SnMnCr3V (space group P3m1) was studied in r²SCAN, where its maximum local moment m_max equals 3.61 μ_B, its μ0M equals 0.26 T and its magnitude of the spin polarization at the Fermi level equals 2 %. MnNi7Cs16F48 (space group Fm-3m) was studied in r²SCAN+U (remark: the magnetic order is undecided), where its maximum local moment m_max equals 2.50 μ_B, its μ0M equals 0.02 T and its energy by which FM order is favored over the best competing order equals 0.0 meV per magnetic atom. PdCuAgO2 (space group P1) was studied in r²SCAN, where its maximum local moment m_max equals 0.56 μ_B, its μ0M equals 0.00 T and its magnitude of the spin polarization at the Fermi level equals 0.00 %. MoNbBa2O6 (space group Pm-3m) was studied in r²SCAN, where its maximum local moment m_max equals 1.25 μ_B, its μ0M equals 0.02 T and its magnitude of the spin polarization at the Fermi level equals 26 %. Within r²SCAN, Mo3AlN5 (space group P-1) is found to have a maximum local moment m_max of 0.85 μ_B, a μ0M of 0.01 T, a magnitude of the spin polarization at the Fermi level of 59 % and an energy by which FM order is favored over the best competing order of -8 meV per magnetic atom. MnCo3 (space group Pm-3m) was studied in GGA-PBEsol, where its maximum local moment m_max equals 2.06 μ_B, its μ0M equals 0.41 T, its magnitude of the spin polarization at the Fermi level equals 34 % and its energy by which FM order is favored over the best competing order equals 96 meV per magnetic atom. When Co0.75Mn0.25 (alloy, Fm-3m) is measured, the ordered moment is 0.6 μB (for Co, average moment) and the saturation moment per atom is 0.5 μB (magnetisation). Within r²SCAN+rVV10, Mn2Te2Se (space group C2/m) is found to have a maximum local moment m_max of 4.05 μ_B, a μ0M of 0.00 T, a magnitude of the spin polarization at the Fermi level of 0.00 % and an energy by which FM order is favored over the best competing order of -30 meV per magnetic atom. BaMn2SbP (space group I4mm) was studied in r²SCANh, where its maximum local moment m_max equals 4.11 μ_B and its μ0M equals 0.00 T. Cu2KCl4F (space group P4/mmm) was studied in r²SCAN, where its maximum local moment m_max equals 0.60 μ_B, its μ0M equals 0.00 T, its magnitude of the spin polarization at the Fermi level equals 0.00 % and its energy by which FM order is favored over the best competing order equals -44 meV per magnetic atom. MoYSe3 (space group C2/m) was studied in r²SCAN, where its maximum local moment m_max equals 0.92 μ_B, its μ0M equals 0.00 T and its energy by which FM order is favored over the best competing order equals -138 meV per magnetic atom. CrY (space group P4/nmm) was studied in r²SCAN, where its maximum local moment m_max equals 3.10 μ_B, its μ0M equals 0.06 T and its magnitude of the spin polarization at the Fermi level equals 38 %. Within r²SCAN, Ni2Fe (space group Immm) is found to have a maximum local moment m_max of 3.03 μ_B, a μ0M of 1.50 T, a magnitude of the spin polarization at the Fermi level of 55 % and an energy by which FM order is favored over the best competing order of 61 meV per magnetic atom. Experiment gives Ni2Fe (alloy, Fm-3m) a saturation moment per atom of 1.444 μB (2 K, SQUID). Within r²SCAN, Rh6RuCoFe8 (space group Pm-3m) is found to have a maximum local moment m_max of 3.40 μ_B, a μ0M of 1.99 T, a magnitude of the spin polarization at the Fermi level of 71 % and an energy by which FM order is favored over the best competing order of 125 meV per magnetic atom. Within r²SCAN+U, FeZnF5 (space group P-1) is found to have a maximum local moment m_max of 4.08 μ_B, a μ0M of 0.00 T and an energy by which FM order is favored over the best competing order of -36.3 meV per magnetic atom. WNi2O5 (space group Cc) was studied in r²SCAN+U, where its maximum local moment m_max equals 1.68 μ_B, its μ0M equals 0.00 T and its energy by which FM order is favored over the best competing order equals -9 meV per magnetic atom. Within r²SCAN, Ag3CuNi (space group P4/nmm) (remark: the magnetic order is undecided) is found to have a maximum local moment m_max of 0.67 μ_B, a μ0M of 0.00 T, a magnitude of the spin polarization at the Fermi level of 0.00 % and an energy by which FM order is favored over the best competing order of 0.0 meV per magnetic atom.